First-principles data

DFT (r2SCAN) run on BiGe2SbTe5 [Cm], -2.25% biaxial strain in the (001) plane finished: a = 13.37 Å, lattice parameter b = 5.991 Å, c-axis lattice parameter = 9.560 Å, calculated density = 6.475 g/cc, mean nearest-neighbour (NN) spacing = 2.802 Å, shortest Ge–neighbor distance in the first coordination shell = 2.720 Å
DFT (PBE) run on paraelectric LiNbO3 [R-3c], at 5 GPa finished: a = 5.168 Å, c-axis lattice parameter = 13.64 Å, calculated density = 4.668 g/cc, mean nearest-neighbour (NN) spacing = 1.948 Å, shortest Nb–neighbor distance in the first coordination shell = 1.984 Å, d_max from Nb to its first coordination shell = 1.984 Å; vs expt.: LiNbO3 (R-3c) at ambient pressure: a = 5.138, c = 13.499 Å (diffraction); LiNbO3 (trigonal, R3c) at ambient pressure: density = 4.64 g/cm³ (X-ray density)
DFT (PBEsol) run on Hg3Li [P63/mmc] finished: a = 6.243 Å, c-axis lattice parameter = 4.782 Å, calculated density = 12.52 g/cc, mean nearest-neighbour (NN) spacing = 2.966 Å, shortest Li–neighbor distance in the first coordination shell = 2.966 Å, d_max from Li to its first coordination shell = 3.122 Å; vs expt.: a = 6.24, c = 4.794 Å (hexagonal)
DFT (PBEsol) run on LaBiAl2O6 [R32], +3% biaxial strain in the (0001) plane finished: a = 5.530 Å, c-axis lattice parameter = 12.83 Å, calculated density = 7.300 g/cc, mean nearest-neighbour (NN) spacing = 2.046 Å, shortest O–neighbor distance in the first coordination shell = 1.940 Å, d_max from O to its first coordination shell = 1.956 Å
DFT (PBE) run on Te2W, freestanding sheet finished: a = 3.489 Å, lattice parameter b = 6.312 Å, mean nearest-neighbour (NN) spacing = 2.755 Å, geometric thickness (center to center of the outermost atoms) = 4.180 Å, shortest Te–neighbor distance in the first coordination shell = 2.716 Å, d_max from Te to its first coordination shell = 2.837 Å
DFT (PBE) run on Mn3P3Zr2 [Ama2] finished: a = 7.161 Å, lattice parameter b = 6.504 Å, c-axis lattice parameter = 11.28 Å
DFT (PBEsol) run on Ni2RuSi8Ti [Cmmm], at 8 GPa finished: a = 6.876 Å, lattice parameter b = 12.94 Å, c-axis lattice parameter = 3.622 Å, calculated density = 5.060 g/cc, mean nearest-neighbour (NN) spacing = 2.325 Å, shortest Ti–neighbor distance in the first coordination shell = 2.518 Å
PBE+U run on K4Ni2O5 [P21/c] finished: a = 6.451 Å, lattice parameter b = 5.906 Å, c-axis lattice parameter = 9.983 Å, cell angle beta (conventional cell) = 103.4 degrees
DFT (PBEsol) run on In2AlP3 [I-4m2] finished: a = 4.057 Å, c-axis lattice parameter = 17.21 Å, calculated density = 4.099 g/cc, mean nearest-neighbour (NN) spacing = 2.461 Å
rev-vdW-DF2 run on PdBrCl [Cc], -1% uniaxial strain along [100] finished: a = 12.24 Å, lattice parameter b = 3.865 Å, c-axis lattice parameter = 6.475 Å, calculated density = 4.914 g/cc, mean nearest-neighbour (NN) spacing = 2.372 Å, shortest Pd–neighbor distance in the first coordination shell = 2.339 Å
DFT (PBEsol) run on ilmenite-type CoMnO3 (remark: not the ground state) finished: a = 4.850 Å, c-axis lattice parameter = 13.71 Å, calculated density = 5.772 g/cc, mean nearest-neighbour (NN) spacing = 1.906 Å, shortest Mn–neighbor distance in the first coordination shell = 1.889 Å, d_max from Mn to its first coordination shell = 1.930 Å; vs expt.: a = 4.933, c = 13.71 Å (ilmenite, 298 K)
DFT (PBEsol) run on CuPt-type As2GaIn, +4.5% biaxial strain in the (0001) plane finished: a = 4.342 Å, c-axis lattice parameter = 19.95 Å, calculated density = 5.113 g/cc, mean nearest-neighbour (NN) spacing = 2.538 Å, shortest As–neighbor distance in the first coordination shell = 2.454 Å, d_max from As to its first coordination shell = 2.651 Å
PBE+U run on Cr2LaLiO6 [Pmc21] finished: a = 7.589 Å, lattice parameter b = 5.326 Å, c-axis lattice parameter = 5.470 Å
DFT (PBEsol) run on COSrZn2 [P3m1] finished: a = 3.584 Å, c-axis lattice parameter = 6.427 Å, calculated density = 5.724 g/cc, mean nearest-neighbour (NN) spacing = 2.193 Å
DFT (PBE) run on AlO2Rb [Pna21], -1% biaxial strain in the (001) plane finished: a = 5.632 Å, lattice parameter b = 7.880 Å, c-axis lattice parameter = 5.774 Å, calculated density = 3.744 g/cc, mean nearest-neighbour (NN) spacing = 2.047 Å, shortest Rb–neighbor distance in the first coordination shell = 2.881 Å
DFT (PBEsol) run on B3 HfN finished: a = 4.879 Å, calculated density = 11.01 g/cc, mean nearest-neighbour (NN) spacing = 2.113 Å, shortest N–neighbor distance in the first coordination shell = 2.113 Å, d_max from N to its first coordination shell = 2.113 Å; vs expt.: HfN (cubic, Fm-3m): density = 13.9 g/cm³